Computed values

Ta2Se in P4/nmm, -0.8% uniaxial strain along [110] / rVV10 / average volume per atom 20 Å³ per atom [experiment: unstrained Ta2Se (P4/nmm): volume 18.67 Å³/atom (diffraction)]
CsAg2Cl3 in Immm / r2SCAN+D3(BJ)-ATM+SOC / average volume per atom 28 Å³ per atom
In4AlP3Sb2 in Imm2, at 8 GPa / HSE06 / average volume per atom 25 Å³ per atom
fluorite-type PtAl2 in Fm-3m / OFR2 / average volume per atom 17 Å³ per atom [experiment: volume 17.20 Å³/atom (diffraction)]
tetragonal La2NiPtBi2 in #115 / r2SCAN / average volume per atom 27 Å³ per atom
Ba3SrHf2SeS7 in P1 / r2SCAN / average volume per atom 31 Å³ per atom
tetragonal Zr6IrPd in #139 / HSE06 / average volume per atom 20 Å³ per atom
monoclinic ordered MgSe0.75Te0.25 in #8, uniaxial [010] strain of +0.5% / PET-OMAD-S (machine-learned potential) / average volume per atom 28 Å³ per atom
hexagonal Zr4ZnC2Sb in #187 / MACE-MPA-0 (machine-learned potential) / average volume per atom 18 Å³ per atom
cubic La6LuScO2 in #225, (001) biaxial strain, ε = -0.5% / r2SCAN+D3(BJ) / average volume per atom 27 Å³ per atom
rhombohedral NaGaO2 in #166, (0001) biaxial strain, ε = +3% / PBEsol / average volume per atom 11 Å³ per atom [experiment: unstrained NaGaO2 (Pna21): volume 13.12 Å³/atom (diffraction)]
orthorhombic RbKLiTiOF5 in #44 / PBEsol / average volume per atom 13 Å³ per atom
La2VAsO8 in I-4m2 / PBEsol / average volume per atom 15 Å³ per atom
Ca2Ag2SeTeF2 in P4mm / vdW-DF / average volume per atom 21 Å³ per atom
tetragonal Ag3CuCl4 in #121, (100) biaxial strain, ε = +1.2% / r2SCAN / average volume per atom 25 Å³ per atom
monoclinic SnSi6C in #6 / GFN1-xTB (tight binding) / average volume per atom 20 Å³ per atom
In5P4Sb in Cm / r2SCAN+D3(BJ) / average volume per atom 27 Å³ per atom
trigonal Ga3NPAs in #156, under 15 GPa pressure / rev-vdW-DF2 / average volume per atom 16 Å³ per atom
orthorhombic PbZn2Te3 in #44 / optB88-vdW / average volume per atom 35 Å³ per atom
monoclinic MgMn3STe3 in #5 / PBEsol / average volume per atom 27 Å³ per atom
orthorhombic TiNb2B4 in #71 / PET-OMAD-S (machine-learned potential) / average volume per atom 10 Å³ per atom
trigonal WReS3Se in #156 / rVV10 / average volume per atom 19 Å³ per atom
orthorhombic In5GaAs4Sb2 in #21 / PBEsol / average volume per atom 29 Å³ per atom
rhombohedral PbSe in #160 / PBEsol / average volume per atom 33 Å³ per atom [experiment: PbSe (Fm-3m): volume 28.45 Å³/atom (120 K, diffraction)]